Calculations on BaNi2(AsO4)2(0001) (R-3, rhombohedral) with r²SCAN+U yield an ionization potential of 5.19 eV.

With r²SCAN, we obtain for AgGa2(101) (P4/mmm, tetragonal) a molecular H2O adsorption energy (DFT, r2SCAN) of -0.20 eV.

Calculations on Cu2VO3(AsO4) (Cm, monoclinic) with r²SCAN+U+rVV10 yield a shear modulus G of 41 GPa and a Young's modulus (Y) of 110 GPa.

With r²SCAN, we obtain for ZnIn2GeO6 (R3) a bulk modulus K of 146 GPa.

Calculations on ordered CdGe0.5Si0.5As2(100) (I-4, tetragonal) with RPBE (remark: relaxed again to a volume 8% larger than its try's) yield an adsorption energy of atomic hydrogen at the GGA-RPBE level of 0.06 eV.

With r²SCAN+rVV10, we obtain for ThCr2Si2C(001) (P4/mmm, tetragonal) a surface energy of 2.16 J m-2.

With r²SCAN+rVV10, we obtain for the (10-12) surface of TlCuTe (P-6m2) a surface energy of 0.45 J m-2.

With r²SCAN+U, we obtain for the (110) surface of α-MnMoO4 (C2/m) a surface energy of 0.26 J m-2.

Calculations on Ho5Si3C (P63/mcm, hexagonal) with r²SCAN yield a cell volume per atom of 21.6 Å3/atom.

Calculations on LaThN2 (R-3m, rhombohedral) with r²SCAN yield a shear modulus G of 80 GPa and a Young's modulus (Y) of 204 GPa.

With r²SCAN, we obtain for CaNi4O8(01-18) (R-3m, rhombohedral) an ionization potential of 5.52 eV.

Calculations on Mo3Zn2N (P4132, cubic) with r²SCAN yield a cell volume per atom of 12.9 Å3/atom.

Calculations on K2CaH4 (I4/mmm, tetragonal) with PBEsol, at the ground state's structure yield a predicted Ce³⁺ 5d level position below the host CBM of 1.14 eV.

Calculations on ordered Ca4Ta5.5Nb0.5O19(11-1) (P2, monoclinic) with r²SCAN (remark: perhaps lowered by a distortion) yield a surface energy of 1.01 J m-2.

With r²SCAN, we obtain for NaCa3RuO6 (R-3c, rhombohedral) a cell volume per atom of 12.4 Å3/atom.

Calculations on LiSbF4 (P212121) (no spin) with r²SCAN+rVV10 yield a D_calc of 4.33 g/cm3 and a cohesion energy of 4.05 eV/atom.

With a learned potential, on a structure that it relaxed and DFT didn't, we obtain for B1 ScP (partner: Ag(001)) an adhesion work with the silver (001) surface predicted by a machine-learned interatomic potential on its own optimized geometry, without DFT optimization of 1.40 J m-2, a Wad/W_coh with Ag(001) (MLIP energies and geometry, not DFT-relaxed) of 0.53 and an interface energy with Ag(001) from a machine-learned potential (structure relaxed with that potential, not DFT) of 0.92 J m-2.

With a hydrogen-like model (on r²SCAN+rVV10's band mass), we obtain for a magnesium interstitial defect in ordered AgInSe1.5S0.5 (C2, monoclinic) (remark: a hydrogen-like estimate) an EC − ED of 0.01 eV and a deepest defect level measured from the nearest band edge of 0.05 eV.

With r²SCANh, we obtain for Sm3AuO6 (P-1, triclinic) (remark: 4f levels left out) a calculated smallest direct gap of 3.19 eV.

With DD-r²SCANH with spin-orbit coupling, we obtain for ordered BeSiAs1.5P0.5 (C2, monoclinic) a calculated bandgap of 1.66 eV.

Calculations on Sm2(CN2)3 (C2/m) with r²SCAN+rVV10 yield a shear modulus G of 41 GPa and a Young's modulus (Y) of 108 GPa.

Calculations on La2Ir2Ga(11-1) (C2/c, monoclinic) with r²SCAN yield a surface energy of 1.00 J m-2.

Calculations on Cu2GeSe2S (Cmc21, orthorhombic) with an optimally tuned hybrid with spin-orbit coupling yield a calculated bandgap of 1.28 eV.

Calculations on YBi3O6 (P1) (no spin) with r²SCAN yield a D_calc of 7.76 g/cm3 and a cohesion energy of 4.67 eV/atom.

Calculations on a hydrogen interstitial defect in Hf3Cu4Si2 (P-62m, hexagonal) with GGA-PBEsol yield a binding energy of a single interstitial H atom of 0.14 eV, a partial atomic volume of a single added H atom of 1.8 Å^3 and a H-induced change in net cell magnetic moment (one atom added) of 0.00 Bohr magnetons.

With r²SCAN, we obtain for Mg3Ag6Ga (P4mm) a bulk modulus K of 79 GPa.

With HSE, we obtain for palmierite-type Ba3Nb2O8 (R-3m) a calculated bandgap of 6.19 eV.

Calculations on Sr2BN2I (P21/m, monoclinic) with an estimate of Ce³⁺'s light (r²SCAN+U ΔSCF and a learned potential's force constants) yield an estimated Ce³⁺ Stokes shift of 0.56 eV and an estimated FWHM of each of the two Ce³⁺ emission bands at 300 K of 303 meV.

With r²SCAN, we obtain for Mg2Sn2As3P (C2) a D_calc of 4.17 g/cm3, an energy relative to competing phases of 2 meV per atom and a cohesion energy of 3.16 eV/atom.

Calculations on Sc3Au2In3 (P-62m) with r²SCAN yield a bulk modulus K of 90 GPa.

Calculations on HgInAlTe4 (I-4, tetragonal) with r²SCAN+rVV10 yield a formation enthalpy of -0.42 eV/atom.

With revTPSS, we obtain for HoCoSi (P4/nmm, tetragonal) a D_calc of 8.42 g/cm3 and a density of states at the Fermi energy of 0.81 per eV per atom.